Simulation summary

We ran r2SCAN on Y7Al (No. 225) and found that its electrons per atom (filled shells, Y 4d) is 2.0, its band centre from the Fermi level (filled shells, Y 4d) is -0.91 eV, its electrons per atom (filled shells, Al 3p) is 2.6 and its band centre from the Fermi level (filled shells, Al 3p) is -1.46 eV.
We ran r2SCAN on V11FeB8 (No. 10) and found that its elastic constant (C11) is 566 GPa, its elastic constant (C12) is 147 GPa, its elastic constant (C13) is 100 GPa, its elastic constant (C22) is 474 GPa, its elastic constant (C23) is 145 GPa and its elastic constant (C33) is 563 GPa.
When CrTi(PO4)3 (No. 1) is calculated with HSE06, the sizes of the largest moments within atomic spheres (Cr) is 1.10 μB and the sizes of the largest moments within atomic spheres (O) is 0.12 μB.
We ran r2SCAN shifted to the HSE06 gap on TlAgCu2F8 (I422) and found that its refractive index at 589 nm (across c) is 1.86 and its refractive index at 589 nm (along c) is 1.89.
We ran HSE06 on Ag2ZnSnTe2S2 (No. 42) and found that its calculated least direct gap is 0.31 eV, its calculated band gap with spin-orbit coupling is 0.23 eV and its calculated least direct gap with spin-orbit coupling is 0.30 eV.
We ran r2SCAN+rVV10 on Sc2Br2Cl (No. 12) and found that its electrons per atom (filled shells, Sc 3d) is 1.7, its band centre from the valence band top (filled shells, Sc 3d) is -2.06 eV, its electrons per atom (filled shells, Br 4p) is 5.4, its band centre from the valence band top (filled shells, Br 4p) is -4.48 eV, its electrons per atom (filled shells, Cl 3p) is 5.4 and its band centre from the valence band top (filled shells, Cl 3p) is -5.96 eV.
When C10H11Br2CuNO5S (P-1) is calculated with r2SCAN+rVV10, the energy above hull is 284 meV/atom, the cohesive energy is 4.59 eV/atom and the density is 2.41 g/cm³.
When Sc5Cu4In (No. 123) is calculated with r2SCAN, the elastic constant (C11) is 135 GPa, the elastic constant (C12) is 64.1 GPa, the elastic constant (C13) is 71.3 GPa, the elastic constant (C33) is 128 GPa, the elastic constant (C44) is 57.9 GPa and the elastic constant (C66) is 53.2 GPa.
When BaNi2(PO4)2 (No. 148) is calculated with r2SCAN+U, the nearest neighbours (P–O) is 1.51 Å, the nearest neighbours (Ni–O) is 2.06 Å and the nearest neighbours (Ba–O) is 2.86 Å.
In experiments on C12H2AgCl2N4 (P2/c), the volume is 12.97 Å³/atom (110 K, diffraction). When C12H2AgCl2N4 (No. 13) is calculated with r2SCAN+rVV10, the volume is 12.5 Å³/atom.
We ran r2SCAN on Hf3Zr3NiSn2 (P-62m) and found that its field gradient Vzz (Hf) is -7.01 ×10²¹ V/m², its field gradient's asymmetry (Hf) is 0.51, its quadrupole coupling size (Hf) is 571 MHz, its highest NQR line (Hf) is 119 MHz, its field gradient Vzz (Zr) is 6.13 ×10²¹ V/m² and its field gradient's asymmetry (Zr) is 0.52.
When Pd2Ag3Au (No. 65) is calculated with r2SCAN, the mean interband ε2 from 800 to 2500 nm is 20.